SCAN+rVV10 gives ordered Al$_{0.25}$Ga$_{0.75}$Se$_{0.5}$S$_{0.5}$ (Pm, no. 6) a harmonic mean of the directional hole effective masses of 0.395 m_0.
r²SCAN gives ordered Mg$_{0.25}$Zn$_{0.75}$Se (Amm2, no. 38) a harmonic mean of the directional hole effective masses of 0.517 m_0, a highest zone-center phonon frequency of the computed cell of 314.8 1/cm and a mixing enthalpy with respect to P42/mnm MgSe and P42/mnm ZnSe of 11.59 meV/atom.
GGA-PBEsol gives SrLaAgSe$_3$ (Cmcm, no. 63) a harmonic mean of the directional hole effective masses of 0.487 m_0.
SOGGA predicts that Na$_5$H$_4$Cl (Immm, no. 71) (remark: doubtful) has a harmonic mean of the directional hole effective masses of 1.661 m_0.
Experimentally, CaAgSb (Pnma) has a hole mass of 0.5 m_e (polycrystal, 323 K, Seebeck and Hall data). r²SCAN gives CaAgSb (F-43m) a harmonic mean of the directional hole effective masses of 0.087 m_0.
r²SCAN+D3(BJ) predicts that AgInP$_2$Se$_5$S (P1, no. 1) (remark: doubtful) has a harmonic mean of the directional hole effective masses of 0.875 m_0.
GGA-PBEsol predicts that CsMgRhCl$_6$ (P312, no. 149) (remark: doubtful) has a harmonic mean of the directional hole effective masses of 4.265 m_0.
r²SCAN gives NaSr2CsCl6 (R3) (remark: doubtful) a harmonic mean of the directional hole effective masses of 3.450 m_0.
TASK gives ordered Rb$_{0.5}$K$_{0.5}$ZnSb (P$\bar{3}$m1, no. 164) a harmonic mean of the directional hole effective masses of 0.151 m_0.
optB88-vdW gives RaBaSe2 (R-3m) a harmonic mean of the directional hole effective masses of 0.485 m_0.
optPBE-vdW predicts that Ag$_2$HgSiS$_4$ (I$\bar{4}$2m, no. 121) has a harmonic mean of the directional hole effective masses of 1.188 m_0.
HSE predicts that ordered LiLuS$_{0.5}$Te$_{1.5}$ (C2, no. 5) (remark: doubtful) has a harmonic mean of the directional hole effective masses of 1.649 m_0.
r²SCAN-L gives Ag$_2$ZnSiS$_2$Se$_2$ (Fmm2, no. 42) a harmonic mean of the directional hole effective masses of 0.759 m_0.
GGA-PBEsol gives Cs$_2$AuBr (P4/mmm, no. 123) a harmonic mean of the directional hole effective masses of 0.493 m_0, a Voigt–Reuss–Hill shear modulus of 9.23 GPa, a Young's modulus (Voigt–Reuss–Hill average) of 23.03 GPa, a C$_{11}$ of 26.73 GPa and a C$_{12}$ of 9.37 GPa.
r²SCAN+D3(BJ) gives MgZnAsI (R$\bar{3}$m, no. 166) a harmonic mean of the directional hole effective masses of 0.285 m_0.
GGA-PBEsol gives Al$_2$B$_4$As$_3$PSb$_2$ (Cm, no. 8) a harmonic mean of the directional hole effective masses of 0.256 m_0, a Voigt–Reuss–Hill shear modulus of 69.29 GPa, a Young's modulus (Voigt–Reuss–Hill average) of 168.4 GPa, a highest zone-center phonon frequency of the computed cell of 673.8 1/cm, a mixing enthalpy with respect to P3m1 AlB$_2$P$_2$Sb and P3m1 AlB$_2$As$_2$Sb of -21.59 meV/atom and a ν$_H$ of 0.215.
r²SCAN gives MgHgZn2S4 (P-4m2) a harmonic mean of the directional hole effective masses of 0.479 m_0.
GGA-PBEsol gives ordered Mg$_{0.5}$Cd$_{0.25}$Zn$_{0.25}$Te$_{0.5}$Se$_{0.5}$ (Pmm2, no. 25) a harmonic mean of the directional hole effective masses of 0.301 m_0, a Voigt–Reuss–Hill shear modulus of 15.63 GPa, a Young's modulus (Voigt–Reuss–Hill average) of 42.05 GPa, a highest zone-center phonon frequency of the computed cell of 272.1 1/cm, a mixing enthalpy with respect to Pmm2 Mg$_2$CdZnTe$_4$ and Pmm2 Mg$_2$CdZnSe$_4$ of 18.18 meV/atom and a ν$_H$ of 0.345.
LDA gives CuAgZnTiS4 (I-4) a harmonic mean of the directional hole effective masses of 1.617 m_0.
optB88-vdW predicts that SnPt$_2$S$_4$Se$_2$ (P3m1, no. 156) has a harmonic mean of the directional hole effective masses of 1.347 m_0.
GGA-PBEsol gives FrRb$_3$Br$_4$ (Cmmm, no. 65) (remark: doubtful) a harmonic mean of the directional hole effective masses of 1.486 m_0.
rev-vdW-DF2 gives ordered AlP$_{0.75}$As$_{0.25}$ (P3m1, no. 156) a harmonic mean of the directional hole effective masses of 0.362 m_0.
mTASK predicts that Rb$_2$Cd$_2$SnTe$_4$ (C2/m, no. 12) (remark: doubtful) has a harmonic mean of the directional hole effective masses of 0.779 m_0.
mBJ gives Al$_3$BSb$_3$As (Amm2, no. 38) a harmonic mean of the directional hole effective masses of 0.218 m_0.